Calculated properties

At the PBEsol level, SmScSi (I4/mmm) (-2.4% biaxial strain in the (100) plane) shows a c-axis lattice parameter of 15.30 Å, a mass density of 5.414 g/cm³, a mean nearest-neighbor separation of 2.893 Å, a minimum distance from Sm to its nearest neighbors of 3.066 Å, a longest Sm–X distance (X = first-shell neighbor) of 3.728 Å and a lattice strain Δd/d0 of the (100) planes of 2.054 %. As measured, unstrained SmScSi (I4/mmm) has a = 4.255, c = 15.56 Å (diffraction).
According to r²SCAN, AlGa (R-3m) (-1.5% biaxial strain in the (0001) plane) (remark: doubtful: the k-mesh, or the interpolation on it, may be too coarse) has a c-axis lattice parameter of 13.48 Å, a mass density of 4.954 g/cm³, a mean nearest-neighbor separation of 2.797 Å, a minimum distance from Ga to its nearest neighbors of 2.797 Å and a lattice strain Δd/d0 of the (0001) planes of 0.875 %.
According to HSE06, CdS (R3m) (+3% uniaxial strain along [1-100]) has a c-axis lattice parameter of 50.52 Å, a mass density of 4.656 g/cm³, a mean nearest-neighbor separation of 2.556 Å, a minimum distance from S to its nearest neighbors of 2.555 Å, a longest S–X distance (X = first-shell neighbor) of 2.567 Å and a ⟨ε⊥⟩ of -1.047 %. When unstrained CdS (P63mc) is measured, the density is 4.87 g/cm³.
According to r2SCAN+rVV10, C6H18Cr2N12 (R-3) (-0.8% uniaxial strain along [1-100]) has a c-axis lattice parameter of 10.78 Å, a mass density of 1.588 g/cm³, a mean nearest-neighbor separation of 1.121 Å, a minimum distance from C to its nearest neighbors of 1.164 Å, a longest C–X distance (X = first-shell neighbor) of 1.164 Å and a ⟨ε⊥⟩ of 0.215 %.
At the HSE06+D3 level, HfSn3S6Se2 (P3m1) (+1.5% biaxial strain in the (10-10) plane) shows a c-axis lattice parameter of 25.10 Å, a mass density of 4.936 g/cm³, a mean nearest-neighbor separation of 2.577 Å, a minimum distance from Hf to its nearest neighbors of 2.541 Å, a longest Hf–X distance (X = first-shell neighbor) of 2.558 Å and a lattice strain Δd/d0 of the (10-10) planes of -0.424 %.
According to r²SCAN, tetragonal Ca2Au5Al2 (No. 123) ((100) in-plane biaxial strain of +1%) has a c-axis lattice parameter of 8.712 Å, a mass density of 10.08 g/cm³, a mean nearest-neighbor separation of 2.717 Å, a minimum distance from Au to its nearest neighbors of 2.519 Å, a longest Au–X distance (X = first-shell neighbor) of 3.253 Å and a lattice strain Δd/d0 of the (100) planes of -1.203 %.
According to PBEsol, tetragonal UCoP2 (No. 129) (+3% uniaxial deformation along [001]) (remark: doubtful) has a c-axis lattice parameter of 9.353 Å.
At the r²SCAN level, tetragonal CaCuAsF (No. 129) (+1% uniaxial deformation along [100]) shows a c-axis lattice parameter of 9.025 Å, a mass density of 5.012 g/cm³, a mean nearest-neighbor separation of 2.381 Å, a minimum distance from Ca to its nearest neighbors of 2.315 Å, a longest Ca–X distance (X = first-shell neighbor) of 2.326 Å and a ⟨ε⊥⟩ of -0.403 %.
At the r²SCAN level, orthorhombic BaSrGa2F10 (No. 44) shows a c-axis lattice parameter of 5.888 Å and an average nearest-neighbor distance at the 4-coordinate Ga site of 1.888 Å.
At the r²SCAN level, trigonal Ga3Al3As2Sb4 (No. 156) ((10-10) in-plane biaxial strain of -1.6%) shows a c-axis lattice parameter of 20.65 Å, a mass density of 4.821 g/cm³, a mean nearest-neighbor separation of 2.544 Å, a minimum distance from As to its nearest neighbors of 2.442 Å, a longest As–X distance (X = first-shell neighbor) of 2.564 Å and a lattice strain Δd/d0 of the (10-10) planes of 1.044 %.
At the r²SCAN level, tetragonal Y5LiIn4 (No. 123) (+1.6% uniaxial deformation along [100]) shows a c-axis lattice parameter of 19.11 Å, a mass density of 5.753 g/cm³, a mean nearest-neighbor separation of 3.232 Å, a minimum distance from In to its nearest neighbors of 3.208 Å, a longest In–X distance (X = first-shell neighbor) of 3.902 Å and a ⟨ε⊥⟩ of -0.641 %.
At the HSE06 level, rhombohedral SnGeSeTe (No. 160) ((10-10) in-plane biaxial strain of +2%) shows a c-axis lattice parameter of 22.20 Å, a mass density of 5.812 g/cm³, a mean nearest-neighbor separation of 2.807 Å, a minimum distance from Te to its nearest neighbors of 2.813 Å, a longest Te–X distance (X = first-shell neighbor) of 2.850 Å and a lattice strain Δd/d0 of the (10-10) planes of -1.338 %.
At the HSE06 level, orthorhombic ZnIn2SnP4 (No. 42) shows a c-axis lattice parameter of 11.58 Å, a mass density of 4.612 g/cm³ and a mean nearest-neighbor separation of 2.461 Å.
According to r2SCAN+D3(BJ), AsTe2 (R-3m) (remark: doubtful) has a c-axis lattice parameter of 36.62 Å.
According to HSE06, CdZnSSe (P63mc) (+1% biaxial strain in the (10-10) plane) has a c-axis lattice parameter of 13.52 Å, a mass density of 4.885 g/cm³, a mean nearest-neighbor separation of 2.434 Å, a minimum distance from Cd to its nearest neighbors of 2.538 Å, a longest Cd–X distance (X = first-shell neighbor) of 2.669 Å and a lattice strain Δd/d0 of the (10-10) planes of -0.897 %.
At the r²SCAN level, rhombohedral Mg4RhPd2Ag (No. 166) ((11-20) in-plane biaxial strain of -1.5%) shows a c-axis lattice parameter of 21.62 Å, a mass density of 6.922 g/cm³, a mean nearest-neighbor separation of 2.652 Å, a minimum distance from Ag to its nearest neighbors of 2.736 Å, a longest Ag–X distance (X = first-shell neighbor) of 3.149 Å and a lattice strain Δd/d0 of the (11-20) planes of 1.273 %.
According to r²SCAN, rhombohedral CsKIn2F6 (No. 146) ((10-10) in-plane biaxial strain of +2.4%) has a c-axis lattice parameter of 15.91 Å, a mass density of 4.327 g/cm³, a mean nearest-neighbor separation of 2.298 Å, a minimum distance from F to its nearest neighbors of 2.089 Å, a longest F–X distance (X = first-shell neighbor) of 2.106 Å and a lattice strain Δd/d0 of the (10-10) planes of -4.062 %.
According to r²SCAN, tetragonal InGaSb2 (No. 123) (+1% uniaxial deformation along [110]) (remark: doubtful: the k-mesh, or the interpolation on it, may be too coarse) has a c-axis lattice parameter of 5.948 Å, a mean nearest-neighbor separation of 2.954 Å, a minimum distance from Sb to its nearest neighbors of 2.954 Å and a ⟨ε⊥⟩ of -0.183 %.
According to PBEsol, rhombohedral UMo6S8 (No. 148) ((10-10) in-plane biaxial strain of +1%) has a c-axis lattice parameter of 11.43 Å, a mass density of 6.832 g/cm³, a mean nearest-neighbor separation of 2.427 Å, a minimum distance from U to its nearest neighbors of 2.753 Å, a longest U–X distance (X = first-shell neighbor) of 2.914 Å and a lattice strain Δd/d0 of the (10-10) planes of -0.881 %. In experiments on unstrained UMo6S8 (rhombohedral, R-3), a = 9.05, c = 11.32 Å (hexagonal axes).
At the r²SCAN level, hexagonal Mo4AuGeC2 (No. 187) (-1.6% uniaxial deformation along [11-20]) shows a c-axis lattice parameter of 12.96 Å, a mass density of 10.38 g/cm³, a mean nearest-neighbor separation of 2.268 Å, a minimum distance from Au to its nearest neighbors of 2.906 Å, a longest Au–X distance (X = first-shell neighbor) of 3.122 Å and a ⟨ε⊥⟩ of 0.520 %.
According to HSE06, wakefieldite (yttrium orthovanadate) ((100) in-plane biaxial strain of +2%) has a c-axis lattice parameter of 6.395 Å, a mass density of 4.137 g/cm³, a mean nearest-neighbor separation of 1.802 Å, a minimum distance from V to its nearest neighbors of 1.703 Å, a longest V–X distance (X = first-shell neighbor) of 1.710 Å and a lattice strain Δd/d0 of the (100) planes of -1.097 %. Measurements on unstrained YVO4 (I41/amd) find a density of 4.22 g/cm³ (298 K). Measurements on unstrained YVO4 (zircon, I41/amd) find a = 7.133, c = 6.291 Å (single crystal).
At the r²SCAN level, tetragonal Cu5Al4 (No. 139) (-3% uniaxial deformation along [100]) shows a c-axis lattice parameter of 3.785 Å, a mass density of 6.163 g/cm³, a mean nearest-neighbor separation of 2.502 Å, a minimum distance from Cu to its nearest neighbors of 2.451 Å, a longest Cu–X distance (X = first-shell neighbor) of 2.654 Å and a ⟨ε⊥⟩ of 1.020 %.
At the PBEsol level, YCo5 (P6/mmm) (-1% uniaxial strain along [11-20]) shows a c-axis lattice parameter of 3.900 Å, a mass density of 8.132 g/cm³, a mean nearest-neighbor separation of 2.456 Å, a minimum distance from Co to its nearest neighbors of 2.388 Å, a longest Co–X distance (X = first-shell neighbor) of 2.417 Å and a ⟨ε⊥⟩ of 0.341 %. Measurements on unstrained YCo5 (P6/mmm) find a = 4.945, c = 3.958 Å (degassed, hydrogen removed) and a density of 7.6 g/cm³ (X-ray density).
According to HSE06+D3, CO2 (P42/mnm) has a c-axis lattice parameter of 4.817 Å, a mass density of 1.607 g/cm³ and a mean nearest-neighbor separation of 1.162 Å. Experimentally, CO2 (dry ice, Pa-3) has a density of 1560 kg/m³.